NiBiP (Pca21) / DFT (PBEsol) / V/N: 17.8 Å3/atom
Ga3P2As (P3m1, trigonal) / MACE-MPA-0 (machine-learned potential) / V/N: 21.8 Å3/atom
3R-TaS2 / PBE+D3(BJ) / V/N: 18.7 Å3/atom; vs experimental value: TaS2 (Fmm2): volume = 35.06 Å³/atom (diffraction)
Ag8SO3 (F-43m, cubic) / SevenNet-l3i5+D3(BJ) (machine-learned potential) / V/N: 20.3 Å3/atom
Sc3Cu2AuSi3 (scandium copper gold silicide) (Amm2, orthorhombic) / DFT (PBEsol) / V/N: 15.6 Å3/atom
Fe4Co (R-3m) / DFT (PBE) / V/N: 11.6 Å3/atom
ordered YScAl0.5In0.5N3 (C2, monoclinic) / DFT (PBE) / V/N: 12.5 Å3/atom
Ca3ZnO4 (calcium zinc oxide) (P-43m, cubic) / DFT-LDA / V/N: 15.2 Å3/atom
PtPdSi2 (platinum palladium silicide) (Pmc21, orthorhombic) / DFT (PBEsol) / V/N: 14.7 Å3/atom
TiGeSi (C2/c, monoclinic) / SevenNet-0 (machine-learned potential) / V/N: 15.2 Å3/atom
cubic BAs (F-43m) / PET-OMat-S (machine-learned potential) / V/N: 14.0 Å3/atom; vs experimental value: volume = 13.63 Å³/atom (diffraction)
Pb2SO (Pmc21) / rVV10 / V/N: 25.1 Å3/atom
SnO2 (P3121) / DFT (PBE) / V/N: 18.0 Å3/atom; vs experimental value: SnO2 (P42/mnm): volume = 11.91 Å³/atom (diffraction)
intermetallic VAl (P4/mmm, tetragonal) / PET-MAD-S 1.6 (machine-learned potential) / V/N: 14.1 Å3/atom
HfCoNiSi2 (hafnium cobalt nickel silicide) (I-4m2, tetragonal) / DFT (PBE) / V/N: 13.5 Å3/atom
ordered In0.5Ga0.5Se (Cm, monoclinic) / PET-OMat-S+D3(BJ) (machine-learned potential) / V/N: 27.1 Å3/atom